tetragonal Al4 Pt1 in I4/mmm, tetragonal
functional: r²SCAN
volume: 15 Å³/atom

monoclinic Mg6 Nb1 Pb3 Ti2 in C2/m, monoclinic
functional: OFR2
volume: 20 Å³/atom

monoclinic Au2 Cu2 In1 in C2/m, monoclinic
functional: r²SCAN
volume: 16 Å³/atom

AlB2-type ScB2 in P6/mmm, hexagonal, -1.5% [0001] uniaxial strain
functional: HSE
volume: 10 Å³/atom
measured: unstrained ScB2 (P6/mmm): volume = 10.08 Å³/atom (diffraction)

trigonal C2 P2 Ti3 V1 in P3m1, trigonal
functional: PET-OMAD-S (machine-learned potential)
volume: 12 Å³/atom

tetragonal Hf1 N1 Ta2 in P4/nmm, tetragonal, at 6 GPa
functional: r2SCAN+D3(BJ)
volume: 15 Å³/atom

Si in Ia-3, -1.6% biaxial strain in the (001) plane
functional: WC
volume: 18 Å³/atom
measured: unstrained Si (Ia-3): volume = 18.26 Å³/atom (diffraction)

tetragonal Mg1 N4 Sn1 Y2 in I-42m, tetragonal
functional: HSE
volume: 16 Å³/atom

orthorhombic Al1 Co2 Cu1 in Fmmm, orthorhombic
functional: EAM (force field)
volume: 13 Å³/atom

cubic Hf1 In1 Ir1 Mg1 in F-43m, cubic
functional: LDA
volume: 17 Å³/atom

Mg2Cd3S4Se in R3m, +1.5% biaxial strain in the (10-10) plane
functional: MACE-MPA-0 (machine-learned potential)
volume: 26 Å³/atom

3R beta-CuCNS, +2% [11-20] uniaxial strain
functional: MACE-MPA-0 (machine-learned potential)
volume: 18 Å³/atom
measured: unstrained CuCNS (Pbca): volume = 16.53 Å³/atom (diffraction)